Simulation summary

DFT (PBEsol) gives an arsenic substitutional on sulfur (As_S) (site 1 of 3) in orthorhombic Cu2ZnSiS4 (substituted fraction x = 1/16) (remark: doubtful: the moment doesn't fit the electron count, so bands are partly filled on this k-mesh) a calculated max. energy gap near E_F of 1.046 eV and a calculated HOMO-LUMO gap of 0.000 eV. Experimentally, undoped Cu2ZnSiS4 (wurtz-stannite, Pmn21) has a band gap of 3.1 eV (indirect, E parallel to c, extrapolated to 0 K).
r²SCANh gives an iodine substitutional on chlorine (I_Cl) (site 2 of 3) in Cs5Nb2S4Cl9 (Immm) (substituted fraction x = 1/18) a calculated max. energy gap near E_F of 2.728 eV and a calculated HOMO-LUMO gap of 2.728 eV.
r²SCAN+rVV10 predicts that Mg5CrSi6O18 (P-1) (intermediate defect pair) (remark: doubtful) has a calculated max. energy gap near E_F of 1.303 eV.
r²SCAN+rVV10 gives tetragonal SrTiO3 a calculated max. energy gap near E_F of 2.330 eV and a calculated HOMO-LUMO gap of 2.330 eV. In the lab, it shows a band gap of 3.22 eV (perovskite, single crystal, 8 K, photoluminescence).
HSE12s gives a neutral tantalum-on-vanadium antisite (Ta_V) in VTaO4 (C2/m) (36-atom host supercell) a calculated max. energy gap near E_F of 2.082 eV, a calculated HOMO-LUMO gap of 0.769 eV, a total spin moment m_s of the cell of 12 μ_B and a maximum site-projected spin moment of 2.198 μ_B.
hybrid DFT (HSE06) predicts that a neutral O interstitial in BeO (Pm-3n) (48-atom cell) has a calculated max. energy gap near E_F of 7.054 eV and a calculated HOMO-LUMO gap of 7.054 eV. Experimentally, undoped BeO (P63mc) has a band gap of 10.6 eV.
hybrid DFT (HSE06) predicts that Sn2PtS2Se4 (P3m1) has a calculated max. energy gap near E_F of 0.753 eV and a calculated HOMO-LUMO gap of 0.753 eV.
hybrid DFT (HSE06) predicts that a hafnium substitutional on cadmium (Hf_Cd) in wurtz-stannite Ag2CdSiS4 (substituted fraction x = 1/4) has a calculated max. energy gap near E_F of 2.281 eV and a calculated HOMO-LUMO gap of 0.207 eV. Experimentally, undoped Ag2CdSiS4 (Pmn21) has a band gap of 2.56 eV (powder, diffuse reflectance).
DFT (PBEsol) predicts that a neutral antimony self-interstitial (Sb_i) in CaTlSbCl6 (P312) (27-atom host supercell) (remark: doubtful) has a calculated max. energy gap near E_F of 1.220 eV.
r²SCAN+D3(BJ) gives W3S4Te2 (Cm) a calculated max. energy gap near E_F of 0.931 eV and a calculated HOMO-LUMO gap of 0.931 eV.
hybrid DFT (HSE06) predicts that Rb substituting for Sr (8-fold site) in β-Sr2SiO4 (P21/c) (1 in 8) has a calculated max. energy gap near E_F of 5.564 eV, a calculated HOMO-LUMO gap of 0.000 eV, a total spin moment m_s of the cell of 1 μ_B and a maximum site-projected spin moment of 0.261 μ_B.
r²SCAN+SOC gives Mg2CoH5 (P4/nmm) a calculated max. energy gap near E_F of 0.361 eV and a calculated HOMO-LUMO gap of 0.361 eV. Measurements on it find a band gap of 2.0 eV (empty Mg p-states to valence band edge, X-ray absorption and emission).
HISS predicts that Cl substituting for S (site 2 of 3) in InGaS3 (P61) (1 in 18) has a calculated max. energy gap near E_F of 1.954 eV, a calculated HOMO-LUMO gap of 0.829 eV, a total spin moment m_s of the cell of 1 μ_B and a maximum site-projected spin moment of 0.303 μ_B. In the lab, undoped InGaS3 (P61) shows a band gap of 2.73 eV (imaging spectroscopic ellipsometry).
evGW@r²SCAN gives CaV2O5 (P21/m) (remark: doubtful) a calculated max. energy gap near E_F of 3.769 eV.
DFT (LDA) gives Sb substituting for Bi in K2YBiS4 (P2/m) (1 in 4) a calculated max. energy gap near E_F of 1.840 eV and a calculated HOMO-LUMO gap of 1.840 eV.
DFT (PBEsol) predicts that a silicon substitutional on phosphorus (Si_P) (site 4 of 6) in In6AlP6As (P1) (substituted fraction x = 1/12) has a calculated max. energy gap near E_F of 0.627 eV and a calculated HOMO-LUMO gap of 0.000 eV.
r²SCAN0 gives an iodine substitutional on selenium (I_Se) (site 1 of 2) in Mo2S3Se (R3m) (substituted fraction x = 1/6) (remark: doubtful: the run may have ended in a false, metastable or unconverged electronic or spin state) a calculated max. energy gap near E_F of 0.339 eV, a calculated HOMO-LUMO gap of 0.000 eV, a total spin moment m_s of the cell of 0.500 μ_B and a maximum site-projected spin moment of 0.180 μ_B. Experimentally, Mo2S3Se (alloy, P63/mmc) has an optical gap of 1.79 eV (1 layer, photoluminescence).
DFT (r2SCAN) predicts that chalcopyrite CuGaTe2 (I-42d) has a calculated max. energy gap near E_F of 0.721 eV and a calculated HOMO-LUMO gap of 0.721 eV. Experiment gives it a band gap of 1.2 eV.
PBE0 gives a neutral scandium monovacancy (V_Sc) in YSc2Al3N6 (P-3m1) (48-atom host supercell) (remark: doubtful: the moment doesn't fit the electron count, so bands are partly filled on this k-mesh) a calculated max. energy gap near E_F of 0.490 eV, a calculated HOMO-LUMO gap of 0.000 eV, a total spin moment m_s of the cell of 1.5 μ_B and a maximum site-projected spin moment of 0.300 μ_B.
DD-r²SCANH+SOC gives a tungsten substitutional on molybdenum (W_Mo) in Sr2MoO5 (C2/m) (substituted fraction x = 1/4) a calculated max. energy gap near E_F of 5.419 eV and a calculated HOMO-LUMO gap of 5.419 eV.
r²SCANh predicts that a neutral tin-on-silicon antisite (Sn_Si) (next to 2 Ge, 1 Si and 1 Sn) in Sn5Ge3Si6 (P1) (28-atom host supercell) has a calculated max. energy gap near E_F of 0.726 eV and a calculated HOMO-LUMO gap of 0.726 eV.
r²SCAN+rVV10 gives a neutral O interstitial in YGaI4 (C2/m) (36-atom cell) a calculated max. energy gap near E_F of 1.241 eV and a calculated HOMO-LUMO gap of 1.241 eV.
hybrid DFT (HSE06) predicts that a platinum substitutional on aluminum (Pt_Al) in 2H-CuAlO2 (12.5% Pt doping) has a calculated max. energy gap near E_F of 2.257 eV and a calculated HOMO-LUMO gap of 0.000 eV.
SCAN+rVV10 gives Mg2Zn5O7 (Imm2) a calculated max. energy gap near E_F of 1.514 eV and a calculated HOMO-LUMO gap of 1.514 eV.
r²SCAN-L gives a sodium substitutional on silicon (Na_Si) in Zn2SiO4 phase II (substituted fraction x = 1/6) a calculated max. energy gap near E_F of 2.135 eV and a calculated HOMO-LUMO gap of 0.000 eV. Measurements on undoped Zn2SiO4 (willemite, R-3) find a band gap of 5.4 eV.
DD-r²SCANH predicts that TlAlI4 (P21/c) has a calculated max. energy gap near E_F of 5.489 eV and a calculated HOMO-LUMO gap of 5.489 eV.
hybrid DFT (HSE06) predicts that a silver substitutional on magnesium (Ag_Mg) in chalcopyrite MgGeP2 (substituted fraction x = 1/10) has a calculated max. energy gap near E_F of 1.339 eV, a calculated HOMO-LUMO gap of 0.217 eV, a total spin moment m_s of the cell of 1 μ_B and a maximum site-projected spin moment of 0.136 μ_B. Measurements on undoped MgGeP2 (sphalerite, F-43m) find a band gap of 2.0 eV.
hybrid DFT (HSE06) gives a palladium substitutional on magnesium (Pd_Mg) (4-fold site) in Mg2SiO4 (Cmc21) (substituted fraction x = 1/12) a calculated max. energy gap near E_F of 3.729 eV and a calculated HOMO-LUMO gap of 3.729 eV. In the lab, undoped Mg2SiO4 (forsterite, Pnma) shows a band gap of 8.7 eV (300 K, normal-incidence specular reflectance).
rVV10 predicts that Cl substituting for Br (site 2 of 4) in AlBr4 (P-1) (4.17% Cl) has a calculated max. energy gap near E_F of 1.880 eV and a calculated HOMO-LUMO gap of 1.880 eV.
DFT (LDA) predicts that neutral interstitial hydrogen (H_i) in BaPbOsO6 (P312) (27-atom host supercell) has a calculated max. energy gap near E_F of 0.666 eV and a calculated HOMO-LUMO gap of 0.000 eV.
hybrid DFT (HSE06) gives Ge substituting for O in β-cristobalite SiO2 (I-42d) (1 in 16) a calculated max. energy gap near E_F of 2.419 eV and a calculated HOMO-LUMO gap of 2.147 eV. In the lab, undoped SiO2 (quartz, P3121) shows a band gap of 9.0 eV (approximate).
TM gives delafossite ScCuO2 (R-3m) a calculated max. energy gap near E_F of 2.197 eV and a calculated HOMO-LUMO gap of 2.197 eV. Experiment gives it an optical gap of 3.88 eV (3-layer polytype, powder, UV-vis absorption spectra).